Calculated properties

InGaAs2 (space group I-42d) was studied in HSE06, where its volume equals 25.5 Å³/atom.

Within r2SCAN, CuZn3Ga2 (space group P4/mmm) is found to have a density of 7.59 g/cm³, an energy above competing phases of 105 meV/atom, a cohesive energy of 2.28 eV/atom and a states at Fermi level of 0.29 per eV per atom.

Within r2SCAN+rVV10, Na6LiSc14As7S14 (space group P-3) is found to have a bulk modulus of 66 GPa.

A (001)-oriented surface of tricobalt phosphide (space group P4/nmm) was studied in PBEsol, where its surface energy equals 2.25 J/m2.

Within r2SCAN, FeVB₃ (space group Cmcm) is found to have a computed band gap of 0.00 eV.

Within DD-RSH-CAM with spin-orbit coupling, wurtzite-derived Zn₂PN₃ is found to have a computed excess of the least direct gap over the band gap by DD-RSH-CAM of 0.86 eV.

orthorhombic NiGe (space group Pnma) (spin-orbit: if heavy) was studied in phonons alone in r2SCAN, at 300 K, where its phonon-limited resistivity at 300 K in r2SCAN, with any correction for spin-orbit coupling equals 10.84 μΩ cm and its mean free path of electrons at 300 K in r2SCAN, with any correction for spin-orbit coupling equals 13.0 nm.

Within HSE06+D3, AuBTe₂ (space group I4̄2d) is found to have a magnetic moment of 0.00 μB/atom.

Within r2SCAN, of the electrons alone, at long wavelengths, SnTi₂Al₂GeSiO₁₃ (space group P3) is found to have a birefringence of 0.175 and a refractive index of 1.913.

Within r2SCAN, a (112̄2)-oriented surface of Ti₂Zr (space group P6/mmm) is found to have a surface energy of 1.91 J/m2.

A (010)-oriented surface of Ga₂Zn₄As₃I₅ (space group Pmm2) was studied in r2SCAN, where its ionization potential equals 5.48 eV.

Within r2SCAN+rVV10, a (210)-oriented surface of NbTlI₃BrCl₂ (space group P1) is found to have a surface energy of 0.16 J/m2.

MoLiN₂ (space group R3m) was studied in r2SCAN, where its formation energy equals -0.63 eV/atom. When MoLiN2 (R3) is measured, the formation enthalpy is -390 kJ/mol, or -1 eV/atom (high-temperature calorimetry).

Within r2SCAN, harmonic, TaO₅As (space group C2) is found to have a lowest optical phonon at Γ (negative if imaginary) by r2SCAN of 130 cm⁻¹, a highest phonon at Γ without the LO shift by r2SCAN of 981 cm⁻¹, a lowest phonon among the waves that double the cell (negative if imaginary) by r2SCAN of 68 cm⁻¹, a most imaginary phonon (negative, or 0 if there is none) by r2SCAN of 0 cm⁻¹, a top of the phonon spectrum by r2SCAN of 1017 cm⁻¹ and a mean phonon frequency by r2SCAN of 413 cm⁻¹.

Within HSE06, boron nitride (space group F4̄3m) (temperature: 300, grain: 20) is found to have a lattice thermal conductivity along c at 300 K by the Boltzmann equation in HSE06 of 971.28 W/(m K). In experiments on it, the thermal conductivity is 6 W/(cm K) (cubic, polycrystal).

GaFe₂Bi₃O₉ (space group Cc) was studied in r2SCAN+U, where its density equals 8.49 g/cm³ and its energy above competing phases equals 21 meV/atom.